At the HSE06 level, orthorhombic Zn<sub>3</sub>STe<sub>2</sub>(100) surface (Imm2, orthorhombic) (film thickness 12.4 Å) shows a computed direct gap E<sub>g</sub>,dir of 2.755 eV.
According to r2SCAN, a neutral La vacancy in La2Ni2Zn (Immm) (30-atom cell) has an electronic density of states near the Fermi level (within about 0.4 eV) of 0.739 states/eV per atom.
According to HSE06, trigonal LiZrSe<sub>2</sub>(11-20) surface (P-3m1, trigonal) (film thickness 11.0 Å) has an electronic density of states near the Fermi level (within about 0.2 eV) of 0.254 states/eV per atom.
At the r2SCAN level, trigonal ZrTa<sub>7</sub>C<sub>4</sub> (P3m1, trigonal) shows an enthalpy of formation of -0.71 eV per atom.
At the HSE06 level, the (010) surface of RbCaBrI2 (P21/m) (4.6 Å film) shows a γ<sub>surf</sub> of 0.11 J/m^2.
At the PBEsol level, L12 Pt<sub>3</sub>Al shows an electronic density of states near the Fermi level (within about 0.4 eV) of 0.581 states/eV per atom.
According to PBEsol, a (10-10) film of Zr3Ir2PdAl3 (about 12 Å thick (on the ordered crystal's own axes), with Hf for the outermost Zr) has an E<sub>vac</sub> − E<sub>F</sub> of 4.21 eV.
At the PBEsol level, a neutral Sn vacancy (VSn) in hexagonal CrSnO<sub>2</sub> (P6<sub>3</sub>/mmc, hexagonal) (32 atoms/cell) (remark: doubtful) shows an electronic density of states near the Fermi level (within about 0.4 eV) of 0.342 states/eV per atom and a spin polarization P close to the Fermi level of 64.51 %.
According to r2SCAN, In replacing B (InB) in triclinic BaBiBS<sub>4</sub> (P-1, triclinic) (1 out of 6) has an energy of substitution of 1.04 eV.
At the HSE06 level, tetragonal Ca<sub>2</sub>RhN<sub>2</sub>(001) surface (I4/mmm, tetragonal) (film thickness 12.2 Å) (remark: doubtful: it includes the strain energy of another functional's geometry) shows a γ<sub>surf</sub> of 0.81 J/m^2.
At the BEEF-vdW level, the (010) surface of Cd4ZnSe2Te3 (Imm2) (8.8 Å film) (remark: doubtful: it includes the strain energy of another functional's geometry) shows a γ<sub>surf</sub> of 0.27 J/m^2.
At the PBEsol level, P replacing O (PO) in paratellurite (tellurium dioxide) (3.12% P-doped) shows a computed largest energy gap near the Fermi level of 1.380 eV and a computed energy separation between the highest filled and lowest empty states of 0.440 eV. Measurements on TeO2 (P41212) find an optical gap of 3.69 eV (from a Tauc plot for an indirect gap, at room temperature, by diffuse reflectance, on a powder).
At the PET-MAD-S 1.6 (machine-learned potential) level, La3PdSn3Ge2 (P-62m) shows a G<sub>Hill</sub> of 14.91 GPa, a Hill-averaged Young's modulus of 41.30 GPa, an elastic stiffness coefficient c<sub>11</sub> of 68.57 GPa, an elastic stiffness coefficient c<sub>12</sub> of 58.58 GPa, an elastic stiffness coefficient c<sub>13</sub> of 43.22 GPa and an elastic stiffness coefficient c<sub>33</sub> of 117.5 GPa.
According to PBEsol, a neutral In vacancy (VIn) (site 1 of 2) in orthorhombic Co<sub>3</sub>Ni<sub>3</sub>In<sub>2</sub> (Amm2, orthorhombic) (32 atoms/cell) has an electronic density of states near the Fermi level (within about 0.4 eV) of 1.284 states/eV per atom, a spin polarization P close to the Fermi level of -61.56 %, a net μ<sub>spin</sub> per cell of 20.54 Bohr magnetons and a maximum atom-resolved spin moment of 1.632 Bohr magnetons.
According to vdW-DF3-opt1, a (010) film of AgInTiS3 (about 8 Å thick (on the ordered crystal's own axes), with Tl for the outermost In) has an E<sub>vac</sub> − E<sub>F</sub> of 4.32 eV.
At the r²SCAN+SOC level, a neutral Ir vacancy (site 1 of 3) in Ta3Ir5 (Cmmm) (32-atom cell, Ir-rich) (remark: doubtful: it includes the strain energy of another functional's geometry) shows an E<sub>f</sub> of 2.20 eV.
According to r2SCAN, rhombohedral ordered Hf<sub>0.5</sub>Ti<sub>0.5</sub>VN<sub>2</sub>(11-20) surface (R3m, rhombohedral) (film thickness 6.0 Å) has a γ<sub>surf</sub> of 2.39 J/m^2.
According to LDA, the (10-11) surface plane of hexagonal Co (cobalt) (P6/mmm, hexagonal) (film thickness 9.8 Å) has a net magnetic moment μ of 1.64 Bohr magnetons per atom.
At the r2SCAN level, Ru replacing Cu (RuCu) in delafossite copper indium oxide (1 out of 7) (remark: doubtful: the run may have ended in a false, metastable or unconverged electronic or spin state) shows a net μ<sub>spin</sub> per cell of 3.074 Bohr magnetons and a maximum atom-resolved spin moment of 1.753 Bohr magnetons.
According to r2SCAN, monoclinic ordered Cd<sub>0.6</sub>Zn<sub>0.4</sub>Se<sub>0.8</sub>Te<sub>0.2</sub> (Cm, monoclinic) has a unit cell dimension a of 7.358 Å, a cell length b of 4.248 Å and a c lattice constant of 17.78 Å.
At the PBEsol+U level, In replacing Si (InSi) in orthorhombic ordered MgGe<sub>0.5</sub>Si<sub>0.5</sub>N<sub>2</sub> (Pmn2<sub>1</sub>, orthorhombic) (1 out of 4) shows a computed largest energy gap near the Fermi level of 2.195 eV and a computed energy separation between the highest filled and lowest empty states of 0.000 eV.
According to PBEsol, a neutral O interstitial in BaUSi2O8 (Cmcm) (24-atom cell) has a largest displacement magnitude among host-lattice atoms of 0.230 Å.
According to LDA, a neutral Cl vacancy (site 1 of 3) in CsAlCl4 (Pnma) (24-atom cell) has a net μ<sub>spin</sub> per cell of 1.002 Bohr magnetons and a maximum atom-resolved spin moment of 0.179 Bohr magnetons.
At the PBEsol+DMFT level, monoclinic CaMnF<sub>6</sub>(100) surface (C2/m, monoclinic) (film thickness 3.9 Å) shows a maximum PM-phase persistent d-shell moment of 2.938 Bohr magnetons and a maximum instantaneous local moment of a d shell of 3.086 Bohr magnetons.